Simulation summary

When SnHgK2Se4 (I-42m) (-1.5% biaxial strain in the (001) plane) is calculated with DFT-PBEsol, the calculated minimum vertical band gap is 1.506 eV. When Mg3CdO2S2 (C2) is calculated with DSH, the calculated minimum vertical band gap is 3.933 eV. When ordered GaAs0.8Sb0.2 (R3m) is calculated with hybrid DFT (HSE06), the calculated minimum vertical band gap is 0.442 eV. We ran SCAN on ordered Cs0.75Rb0.25I (Cmmm) (on the lattice of Cs3RbBr4) and found that its calculated minimum vertical band gap is 4.531 eV. We ran DFT-PBEsol on Al3GaAs2PSb (Pm) and found that its calculated minimum vertical band gap is 0.167 eV. When Al3NPAs (P3m1) (at 8 GPa) is calculated with hybrid DFT (HSE06), the calculated minimum vertical band gap is 0.241 eV. Experimentally, Si3N4 (cubic spinel, Fd-3m) has a band gap of 4.8 eV (powder, soft X-ray absorption and emission spectroscopy). We ran vdW-DF3-opt2 on β-trisilicon tetranitride (P6_3/m) and found that its calculated minimum vertical band gap is 4.486 eV. When zinc silicon nitride (ZnSiN2) (R-3m) (+2.4% uniaxial strain along [0001]) is calculated with mBJ, the calculated minimum vertical band gap is 4.065 eV. We ran DFT (LDA) on MgCu2GeS2Te2 (Fmm2) and found that its calculated minimum vertical band gap is 0.163 eV. In experiments on GaS (P63/mmc), the smallest direct gap is 2.92 eV (modulated reflectance at room temperature). When gallium monosulfide (GaS) (Pnnm) is calculated with DFT-PBEsol (remark: doubtful), the calculated minimum vertical band gap is 2.107 eV. We ran DD-r²SCANH on beryllium peroxide (BeO2) (Pa-3) and found that its calculated minimum vertical band gap is 8.106 eV. When As4Se5 (P2_1/m) (at 1.5 GPa) is calculated with DFT (LDA), the calculated minimum vertical band gap is 0.893 eV. When polonium(IV) oxide (PoO2) (Fm-3m) (+2% biaxial strain in the (001) plane) is calculated with mBJ, the calculated minimum vertical band gap is 3.318 eV. When MgCaSeS (Amm2) (-3.6% uniaxial strain along [010]) is calculated with hybrid DFT (HSE06), the calculated minimum vertical band gap is 3.647 eV, the strain-induced change in total energy is 6.672 meV per atom and the applied uniaxial stress (σ > 0 for tension) is -2.524 GPa. We ran hybrid DFT (HSE06) on GaAuSe2 (P4_2/m) (+2% biaxial strain in the (110) plane, other dimensions held) and found that its calculated minimum vertical band gap is 3.803 eV. When Ga3BP3As (Amm2) (on the lattice of Ga3BP3Sb) is calculated with HSE12s+SOC, the calculated minimum vertical band gap is 1.504 eV.